Computed values

We ran r2SCAN+rVV10 on Bi1 Rb1 Sr1 (P-62m, no. 189) and found that its V/N is 42.7 Å³ per atom.
When (PF3)(NH3) (Cm) is calculated with r2SCAN+D4, the heat of formation is -1.42 eV/atom.
When Ba2SrMoO6 (I4/m) (no spin) is calculated with PBE, the calculated band gap is 2.26 eV.
When Sb1 Se3 Y3 (Pm-3m, no. 221) is calculated with r²SCAN, the crystallographic density Dx is 5.11 g cm⁻³ and the cohesive energy is 5.01 eV/atom.
When Na6MgF8 (Fm-3m) is calculated with r²SCAN, the magnetization M is 0.00 Bohr magnetons per atom.
When Cr1 F6 Mn1 (P-1, no. 2) is calculated with r2SCAN+U, the largest site-resolved magnetic moment is 3.35 μB, the net magnetization is 0.00 T and the ferromagnetic stabilization energy relative to the lowest competing magnetic order is -4 meV per magnetic atom.
We ran r2SCAN+D4 on Bi2 Ge2 Po1 Te4 (R3m, no. 160) and found that its energy of exfoliation is 20.2 meV/Å².
We ran PBE on Ga6 Np1 (P4/nbm, no. 125) and found that its largest site-resolved magnetic moment is 3.76 μB, its net magnetization is 0.00 T, its magnitude of the spin polarisation P at the Fermi energy is 0.0 % and its ferromagnetic stabilization energy relative to the lowest competing magnetic order is -19 meV per magnetic atom.
When Fe2 Ni1 O4 (R3m, no. 160) is calculated with r²SCAN, the largest site-resolved magnetic moment is 3.84 μB, the net magnetization is 0.80 T and the ferromagnetic stabilization energy relative to the lowest competing magnetic order is -196 meV per magnetic atom. In the lab, Fe2 Ni1 O4 (inverse spinel, Fd-3m) shows an ordered moment of 4.73 μB (for Fe, octahedral B site, neutron diffraction). In the lab, Fe2 Ni1 O4 (spinel, Fd-3m) shows a saturation magnetisation of 0.34 T (saturation).
We ran r²SCAN on Cs2 Te1 (P6_3/mmc, no. 194) and found that its magnetization M is 0.00 Bohr magnetons per atom.
When Li2SnF6 (Fddd) is calculated with r²SCAN, the V/N is 12.1 Å³ per atom.
When K2 Mg1 N4 Si2 (C222, no. 21) is calculated with HSE06, the calculated band gap is 3.85 eV.
When Ge4 Ir4 K1 Sr1 (P4/mmm, no. 123) (spin polarization neglected) is calculated with r²SCAN, the crystallographic density Dx is 9.95 g cm⁻³, the cohesive energy is 5.21 eV/atom and the density of states at the Fermi energy is 0.25 per eV per atom.
When In3 Te6 Tl1 (Cm, no. 8) is calculated with HSE06, the calculated band gap is 1.23 eV.
We ran r2SCAN+U+rVV10 on Mn3TeI4 (R3m) and found that its V/N is 40.7 Å³ per atom.
We ran r²SCAN on Ba1 Br4 Cs2 (I-42d, no. 122) and found that its V/N is 39.8 Å³ per atom.
When Ba1 Cu1 Sc1 Se3 (Cmcm, no. 63) is calculated with DD-r2SCANH with spin-orbit coupling, the energy by which the lowest direct gap exceeds the band gap with the DD-r2SCANH functional is 0.28 eV.
We ran HSE06+D3 on As2 O3 (P321, no. 150) and found that its V/N is 17.7 Å³ per atom. Experiment gives As2 O3 (P21/c) a volume of 16.34 Å³/atom (298 K, diffraction).
When ZrFe4Al (F-43m) is calculated with r²SCAN, the crystallographic density Dx is 6.95 g cm⁻³, the cohesive energy is 4.84 eV/atom and the density of states at the Fermi energy is 0.73 per eV per atom.
When Al1 C1 N3 Ti3 (Pm-3m, no. 221) is calculated with r²SCAN, the V/N is 9.4 Å³ per atom.
We ran r²SCAN on Co4 Li1 Mg1 (F-43m, no. 216) and found that its largest site-resolved magnetic moment is 1.89 μB, its net magnetization is 1.00 T, its magnitude of the spin polarisation P at the Fermi energy is 60 % and its ferromagnetic stabilization energy relative to the lowest competing magnetic order is 128.2 meV per magnetic atom.
We ran HSE06 on C7 F2 O3 Sr2 (Amm2, no. 38) and found that its calculated direct band gap is 0.30 eV.
We ran r2SCAN+rVV10 on Bi1 Fe1 O3 (Pcca, no. 54) and found that its ferromagnetic stabilization energy relative to the lowest competing magnetic order is -249.2 meV per magnetic atom.
We ran r2SCAN+rVV10 on Br3 Cs1 Sc1 (P6_3/mmc, no. 194) and found that its heat of formation is -1.92 eV/atom.
When As3 S5 U4 (P-42m, no. 111) is calculated with r²SCAN (remark: the crystal is unstable), the −ΔE_rxn with H2O(s) is 2.46 eV per molecule.
When Br9 Cl4 Tl1 W6 (Imm2, no. 44) is calculated with r2SCAN+rVV10, the V/N is 28.0 Å³ per atom.
We ran r²SCAN on As1 Au7 Ba1 (Pmmn, no. 59) and found that its heat of formation is -0.32 eV/atom.
We ran r²SCAN on CoS (F-43m) and found that its heat of formation is -0.51 eV/atom. Experimentally, CoS (α) has a formation enthalpy of -19.8 kcal/mol (298 K).
When Pb1 Pd2 Y2 (P4/mbm, no. 127) is calculated with PBE, the crystallographic density Dx is 8.68 g cm⁻³, the energy relative to the most stable decomposition products is -39 meV atom⁻¹, the cohesive energy is 4.59 eV/atom and the density of states at the Fermi energy is 0.57 per eV per atom.
When ordered HgI1.5Br0.5 (Pmm2, no. 25) (gap: HSE06, wavelength: 589, thickness: 500) is calculated with r2SCAN+D3, the calculated Kane energy at the minimum direct band gap is 1.21 eV.
When Ca1 F6 Sn2 (P-1, no. 2) is calculated with HSE06, the calculated band gap is 4.30 eV.
We ran r2SCAN+rVV10 on MnNb2S4 (Pnnm) and found that its largest site-resolved magnetic moment is 4.10 μB, its net magnetization is 0.00 T and its ferromagnetic stabilization energy relative to the lowest competing magnetic order is -77 meV per magnetic atom.